At the PBEsol level, the (110) surface of PdAgZnIn (space group F-43m) (6.8 Å film) shows a surface energy of 0.94 J/m².
At the GFN1-xTB (tight binding) level, monoclinic Bi2Te3 (space group Cm) shows a volume of 30.1 Å³ per atom. In experiments on Bi2Te3 (R-3m), the volume is 33.87 Å³/atom (diffraction).
According to r²SCAN+rVV10, Cd substituting for Bi in a sheet of Bi2Sb2S3Te3 (1 in 4) (remark: doubtful) has a work function of 5.45 eV.
According to PBEsol, monoclinic NaErCl4 (001) (space group P2/c) (6.8-Å-thick slab) has an electron affinity of 6.87 eV.
According to PBEsol, a neutral native silicon interstitial in tetragonal Na4BeAlSi4O12Cl (space group I-4) (46-atom simulation cell) has a net spin moment of the cell of 2 μB and a largest spin moment on one atom of 0.559 μB.
At the HSE06 level, tetragonal CaMnFeSi2 (100) (space group I-4m2) (7.7-Å-thick slab) shows a net moment of 1.16 μB per atom.
At the vdW-DF2 level, a slab model of the (110) surface of Ti2TaMo3 (t ≈ 9 Å, outermost Ti atoms replaced with W) shows a work function of 4.32 eV.
According to HSE06, monoclinic PtSeTe (001) (space group P21/m) (13.6-Å-thick slab) has a computed band gap of 0.00 eV.
According to r2SCAN, tetragonal La2Pd3Pt9Sb2 (space group I4/mmm) has an energy of formation of -0.56 eV per atom.
According to PBEsol, a niobium substitutional on zirconium in orthorhombic Hf2ZrIrAu2Al3 (space group Amm2) (1 out of 4) has a substitution energy of 1.16 eV.
According to OFR2, trigonal Hf2TaC2N (space group P3m1) (remark: doubtful: it includes the strain energy of another functional's geometry) has an energy of formation of -1.25 eV per atom.
At the LDA level, triclinic Zn4SiGe3O12 (space group P-1) (remark: doubtful: it includes the strain energy of another functional's geometry) shows an energy of formation of -1.98 eV per atom.
According to r2SCAN, a mercury substitutional on indium (site 2 of 2) in orthorhombic In4Al3Sb7 (space group Imm2) (1 out of 8) has a substitution energy of 1.08 eV.
According to WC, monoclinic Cu12As4PS15 (space group Cm) has a density of states within about 0.4 eV of the Fermi level of 0.266 states/eV per atom.
According to PBEsol, a neutral oxygen monovacancy (site 2 of 4) in monoclinic RbEuS2O8 (space group C2/c) (48-atom simulation cell) has a net spin moment of the cell of 26 μB and a largest spin moment on one atom of 6.233 μB.
According to MS0, a lanthanum substitutional on hafnium in trigonal HfZr2S4Se2 (space group P3m1) (1 out of 4) (remark: doubtful: it includes the strain energy of another functional's geometry) has a substitution energy of 0.83 eV.